compound & space group & system & theory & remark & result & lab value \\
\hline
tetragonal FeGeAl & I4mm, no. 107 & - & PBEsol+DMFT & - & largest lasting moment of a d shell in the paramagnet 0.734 μB; largest instantaneous moment of a d shell 1.766 μB; mass enhancement of the quasiparticles 2.499 & - \\
La4GeTeSe2 & I4/mmm & on the lattice of La4SnTeSe2 & OFR2 & - & density of states within about 0.2 eV of the Fermi level 0.442 states/eV per atom & - \\
tetragonal Sb2CrO2S3 & I4/mmm, no. 139 & ferromagnetic configuration & DFT-PBEsol & - & lattice constant a 3.592 Å; lattice constant c 19.32 Å; density 5.644 g/cm³; mean distance to the nearest neighbour 2.284 Å & - \\
rhombohedral In3Ga2P2As3 & R3m, no. 160 & - & DFT-r2SCAN & - & volume 25.1 Å³/atom & - \\
monoclinic AgMnI4 & C2, no. 5 & - & MACE-MPA-0 (machine-learned potential) & not the ground state & volume 41.7 Å³/atom & - \\
C12H8AgN5O3 & C2 & at 1 GPa & HSE06+D3(BJ) & - & mean electron mass 2.31 m_e & - \\
RbCdCl2Br & P4/mmm & - & r2SCAN+D3(BJ) & - & hole mass (harmonic mean over directions) 0.540 m_e & - \\
orthorhombic CoNiAl2 & Pmma, no. 51 & - & PET-OMat-S (machine-learned potential) & without LO-TO splitting & top optical phonon 364 cm-1 & - \\
Ru2Mn & P-3m1 & on the lattice of Fe2Mn & PBEsol+DMFT & - & theoretical band gap 0.00 eV & - \\
CsRbO2 & C2/c & - & DFT (LDA) & - & theoretical band gap 2.14 eV & - \\
monoclinic Li5SbO5 & C2/m, no. 12 & - & DFT-PBEsol & - & volume 9.7 Å³/atom & volume 9.64 Å³/atom (diffraction) \\
orthorhombic MgSnBi2 & Pmmn, no. 59 & - & optB88-vdW & - & density of states within about 0.2 eV of the Fermi level 0.377 states/eV per atom & - \\
cubic ordered Hf0.5Zr0.5Fe2 & F-43m, no. 216 & - & DFT (LDA) & doubtful & volume 13.0 Å³/atom & - \\
ZrNi7 & P-6m2 & - & AM05+SOC & - & net moment 0.15 μB/atom & - \\
orthorhombic ordered Mo0.5W0.5Ge2 & Cmmm, no. 65 & under 12 GPa & DFT-r2SCAN & - & density of states within about 0.2 eV of the Fermi level 0.149 states/eV per atom & - \\
hexagonal VTe2 (vanadium(IV) telluride) & P6_3mc, no. 186 & under 2 GPa & rev-vdW-DF2+SOC & doubtful & net moment 0.21 μB/atom & - \\